First-principles data

PET-OMat-S (machine-learned potential) predicts that tetragonal Pt9Fe2Mn [P4/mmm, No. 123] has a formation energy of -0.27 eV per atom.
r2SCAN+rVV10 gives trigonal TaS2 [P-3m1, No. 164] (cell parameters taken from HfS2) a near-Fermi-level density of states (DOS, window half-width ≈ 0.2 eV) of 0.767 states/eV per atom and a Fermi velocity averaged over the Fermi surface of 3.961 10⁵ m/s.
r2SCAN+D3(BJ) gives orthorhombic AlCu3Ag4 [Pmm2, No. 25] (ε_biax = +3% in the (100) plane) a near-Fermi-level density of states (DOS, window half-width ≈ 0.2 eV) of 0.314 states/eV per atom.
PBEsol gives orthorhombic FeInNP [Pmm2, No. 25] (ε_biax = -1.5% in the (001) plane) a cell length a of 3.344 Å, a lattice parameter b of 3.517 Å, a unit-cell parameter c of 5.072 Å, a volumetric mass density of 6.002 g cm⁻³, an average nearest-neighbor distance ⟨dNN⟩ of 1.992 Å and a shortest Fe nearest-neighbour distance of 1.804 Å.
WC predicts that orthorhombic VWZr2O8 [Cmmm, No. 65] has a formation energy of -2.92 eV per atom.
PBEsol predicts that ZrMoO5 [Pm] (+2% biaxial strain in the (010) plane) has a calculated bandgap energy of 0.97 eV.
rVV10 gives HfMoN2F2 [P-4m2] (on the lattice of HfZrN2F2) a total magnetic moment per atom of 0.33 μB per atom.
PBE predicts that monoclinic Ge2Sb2Se2Te3 [Cm, No. 8] (ε_biax = +3% in the (001) plane) has a volume per atom of 32.5 A^3/atom.
PBE gives 15R-ZnS (initial symmetry R3m, configuration 2) an energy per atom referenced to form 1 in space group R3m of 0.20 meV per atom.
PBE gives C2GeSi5 [Cm] a volumetric mass density of 3.179 g cm⁻³, an average nearest-neighbor distance ⟨dNN⟩ of 1.933 Å, a cell length a of 7.129 Å, a lattice parameter b of 7.081 Å, a unit-cell parameter c of 4.907 Å and an angle between the a and c axes of the conventional cell of 91.52 °.
HSE06 gives a sheet of InGaSSe an electron affinity (EA) of 4.34 eV.
PBEsol predicts that orthorhombic Sn2Ag3Ni3 [Pmm2, No. 25] has a formation energy of 0.02 eV per atom.
PBE gives TiNiSb [F-43m] a near-Fermi-level density of states (DOS, window half-width ≈ 0.2 eV) of 1.048 states/eV per atom and a Fermi velocity averaged over the Fermi surface of 2.544 10⁵ m/s.
PBE gives orthorhombic NbTaO5 [Pmn2_1, No. 31] a volume per atom of 14.2 A^3/atom.
PET-MAD-S 1.6 (machine-learned potential) gives ZrTi2VSi4 [Pmm2] a lowest zone-center optical phonon frequency (negative if imaginary) of 17.97 cm⁻¹.
PET-MAD-S 1.6+D3(BJ) (machine-learned potential) predicts that kesterite SnZnCu2S4 (sheared by +4.5% between the [001] and [110] axes) has a strain energy of 4.954 meV per atom and a tangential stress of 1.860 GPa.
MACE-MPA-0 (machine-learned potential) predicts that β-SrCN2 has a lowest zone-center optical phonon frequency (negative if imaginary) of 182.9 cm⁻¹.
PBE+D3(BJ) predicts that orthorhombic MgSiN2 [Pna2_1, No. 33] (ε_biax = +1.2% in the (010) plane) has a volume per atom of 10.7 A^3/atom.
PBEsol predicts that tetragonal Ir2CeP2 [P4/nmm, No. 129] (remark: doubtful) has a near-Fermi-level density of states (DOS, window half-width ≈ 0.2 eV) of 0.683 states/eV per atom.
PBEsol gives NiCuZn2 [Pmmm] (+2.4% biaxial strain in the (010) plane) a calculated bandgap energy of 0.00 eV.
PBEsol predicts that tetragonal PbKAs [P4_2/mmc, No. 131] has a volume per atom of 34.5 A^3/atom.
PBEsol predicts that tetragonal ordered In0.5Al0.5P [P-4m2, No. 115] (ε_biax = +2% in the (001) plane) has a strain energy of 5.672 meV per atom and a mean in-plane stress σ∥ (positive = tensile) of 1.971 GPa.
LDA gives MoReTe4 [P-6m2] (at 6 GPa) a calculated bandgap energy of 0.00 eV.
PBE predicts that Mo3ReS8 [P-6m2] (remark: doubtful: it includes the strain energy of another functional's geometry) has a formation energy of -0.71 eV per atom.
CHGNet 0.3.0 (machine-learned potential) predicts that orthorhombic VRuO4 [Cmmm, No. 65] (remark: doubtful: it relaxed to a cell whose proportions differ from the given one's by over 8%) has a VRH shear modulus G of 47.10 GPa, an isotropic Young's modulus in the Voigt–Reuss–Hill (VRH) scheme of 130.0 GPa, a Poisson's ratio νH in the Hill approximation of 0.380, a longitudinal sound speed in the polycrystalline material of 6.577 km s⁻¹, a transverse elastic wave velocity in the polycrystal of 2.898 km s⁻¹ and a ΘD (elastic) of 442.5 K.
PBE gives Re2MoO9 [P4/mmm] (+2.4% biaxial strain in the (001) plane) a near-Fermi-level density of states (DOS, window half-width ≈ 0.4 eV) of 0.186 states/eV per atom and a mean in-plane stress σ∥ (positive = tensile) of 13.17 GPa.
LAK gives rhombohedral AgHfTeSe [R3m, No. 160] (P = 8 GPa) a calculated bandgap energy of 0.00 eV.
MEAM (force field) gives orthorhombic Co2Fe4Mn [Fmm2, No. 42] (ε_biax = +0.8% in the (001) plane) a strain energy of 1.523 meV per atom and a mean in-plane stress σ∥ (positive = tensile) of 2.586 GPa.
revTPSS gives diamond cubic Sn (remark: doubtful) a near-Fermi-level density of states (DOS, window half-width ≈ 0.2 eV) of 0.062 states/eV per atom.
PBEsol gives beta-HGaO2 [Pmn21] (-1% biaxial strain in the (001) plane) a volume per atom of 7.7 A^3/atom. Experimentally, unstrained HGaO2 (Pnma) has a volume of 8.21 Å³/atom (303 K, diffraction).
optB86b-vdW predicts that tetragonal SiIn [I-4m2, No. 119] (remark: doubtful: it includes the strain energy of another functional's geometry) has a formation energy of 0.40 eV per atom.
optB88-vdW gives rhombohedral ordered BiSbS1.5Se1.5 [R3m, No. 160] (P = 1 GPa) a calculated bandgap energy of 0.28 eV.